Within r2SCAN, Ag3AsCa3Sb2 [P-62m] is found to have a shear modulus of 34.5 GPa, a Young's modulus E of 86.3 GPa, a Poisson coefficient of 0.25, a crystal density of 5.91 g/cc, a hydrostatic bulk modulus of 57.7 GPa and a universal anisotropy index A^U of 0.01.
Within r2SCAN, O4SrW [P21/c] is found to have a shear modulus of 23.3 GPa, a Young's modulus E of 61.1 GPa, a Poisson coefficient of 0.31, a crystal density of 5.92 g/cc, a hydrostatic bulk modulus of 54.1 GPa and a universal anisotropy index A^U of 1.6. In the lab, O4SrW (scheelite, I41/a) shows a density of 6.354 g/cm³ and a bulk modulus of 63 GPa (powder, ADXRD in diamond-anvil cell).
Within r2SCAN+rVV10, Sr4Rh2CuZn [P-6m2] is found to have a shear modulus of 10.3 GPa, a Young's modulus E of 27.7 GPa, a Poisson coefficient of 0.34, a crystal density of 4.54 g/cc, a hydrostatic bulk modulus of 25.9 GPa and a universal anisotropy index A^U of 4.5.
Within r2SCAN+rVV10, Cu2HgSe2SiTe2 [Fmm2] is found to have a shear modulus of 23.1 GPa, a Young's modulus E of 61.4 GPa, a Poisson coefficient of 0.33, a crystal density of 6.42 g/cc, a hydrostatic bulk modulus of 61.0 GPa and a universal anisotropy index A^U of 0.91.